formula  symmetry  functional  remark  V/N [Å³/atom]  measured
Y5Pb3  P63/mcm  LAK  -  30.8  -
ZnCs₂Ge₃S₈  P2₁/c  rev-vdW-DF2  it relaxed far from the starting structure  27.3  volume 27.55 Å³/atom (293 K, diffraction)
ZrS₃  P2₁/m  rev-vdW-DF2  -  20.8  -
full-Heusler MnRh₂Ge  -  PBE  -  13.9  -
Cs2PdSe8  I41/acd  r2SCAN+D4  -  33.6  -
defect chalcopyrite HgGa2S4  I-4  r2SCAN  -  22.9  volume 22.21 Å³/atom (diffraction)
In₃Pd₂  P3̄m1  PET-OMat (a learned potential that was trained on PBE), at its own relaxed structure and not DFT's  -  20.8  -
rocksalt ThS  -  PBEsol  -  22.6  volume 22.93 Å³/atom (diffraction)
InBr₃  C2/m  HSEsol  -  32.8  volume 30.33 Å³/atom (diffraction)
MoBr₃  Pmmn  revPBE+D3  -  27.3  volume 28.70 Å³/atom (298 K, diffraction)
Cr₂SiO₄  Fddd  vdW-DF-cx  -  10.7  volume 10.89 Å³/atom (diffraction)
natisite-type TiLi₂GeO₅  -  B3LYP  -  11.0  -
alpha-MoO₃  -  SCAN  -  13.0  volume 12.69 Å³/atom (diffraction)
InPd  Pm3̄m  r2SCAN  -  17.4  -
CeAl2  Fd-3m  PBEsol  -  20.3  volume 21.74 Å³/atom (diffraction)
cubic FeS₂  -  vdW-DF3-opt2  -  13.0  volume 13.24 Å³/atom (diffraction)